First-principles data

GaZn$_2$CaSi (I4mm, no. 107) was studied in PET-OMat-S (machine-learned potential) (remark: without LO-TO splitting), where its highest optical phonon frequency at Γ equals 334 cm⁻¹.
Sr$_6$SiGeO$_2$ (Imm2, no. 44) (at 2 GPa) was studied in SevenNet-l3i5 (machine-learned potential) (remark: without LO-TO splitting), where its highest optical phonon frequency at Γ equals 293 cm⁻¹.
Within PET-OMat-S (machine-learned potential), Au2GeSTe2 (P3m1) (remark: without LO-TO splitting) is found to have a highest optical phonon frequency at Γ of 177 cm⁻¹.
Within hybrid DFT (HSE06), ZnSr$_4$S$_5$ (I4/mmm, no. 139) (remark: without LO-TO splitting) is found to have a highest optical phonon frequency at Γ of 375 cm⁻¹.
Cu$_4$AuZr (F-43m, no. 216) (+0.8% biaxial strain in the (111) plane) was studied in EAM (force field) (remark: without LO-TO splitting), where its highest optical phonon frequency at Γ equals 354 cm⁻¹.
CrF$_6$ (R-3, no. 148) (at 2 GPa) was studied in DFT (LDA) (remark: without LO-TO splitting), where its highest optical phonon frequency at Γ equals 715 cm⁻¹.
Within DFT (r2SCAN), Cd$_4$Mg$_2$S$_3$Se$_3$ (P3m1, no. 156) (+2% biaxial strain in the (0001) plane, other dimensions held) (remark: without LO-TO splitting) is found to have a highest optical phonon frequency at Γ of 351 cm⁻¹.
MgCN$_2$ (R-3m, no. 166) was studied in DFT (r2SCAN) (remark: without LO-TO splitting), where its highest optical phonon frequency at Γ equals 2141 cm⁻¹.
Within hybrid DFT (HSE06), Zn$_2$Cu$_4$Ca (I4/mmm, no. 139) (remark: without LO-TO splitting) is found to have a highest optical phonon frequency at Γ of 243 cm⁻¹.
Sc$_4$SbTe$_4$ (C2/m, no. 12) (-2% uniaxial strain along [001]) was studied in DFT (PBEsol) (remark: without LO-TO splitting), where its highest optical phonon frequency at Γ equals 236 cm⁻¹.
Ag2CdGeTe4 (I-4) was studied in DFT (PBEsol) (remark: without LO-TO splitting), where its highest optical phonon frequency at Γ equals 208 cm⁻¹.
Within DFT (r2SCAN), SiSe$_2$ (I-42d, no. 122) (+1.2% biaxial strain in the (001) plane) (remark: without LO-TO splitting) is found to have a highest optical phonon frequency at Γ of 449 cm⁻¹. As measured, unstrained SiSe2 (bulk chain structure of edge-sharing tetrahedra, Ibam) has a highest zone-centre phonon of 515 cm⁻¹ (Raman).
Within SevenNet-0 (machine-learned potential), Zn$_3$CdMgSe$_5$ (R3m, no. 160) (remark: without LO-TO splitting) is found to have a highest optical phonon frequency at Γ of 279 cm⁻¹.
Ta2Pd (I4/mmm) was studied in optB86b-vdW (remark: without LO-TO splitting), where its highest optical phonon frequency at Γ equals 171 cm⁻¹.
Within hybrid DFT (HSE06), BaLa2Ag3 (P4/mmm) (remark: without LO-TO splitting) is found to have a highest optical phonon frequency at Γ of 100 cm⁻¹.
AgBa$_2$P (R3m, no. 160) was studied in PET-MAD-S 1.6+D3(BJ) (machine-learned potential) (remark: without LO-TO splitting), where its highest optical phonon frequency at Γ equals 204 cm⁻¹.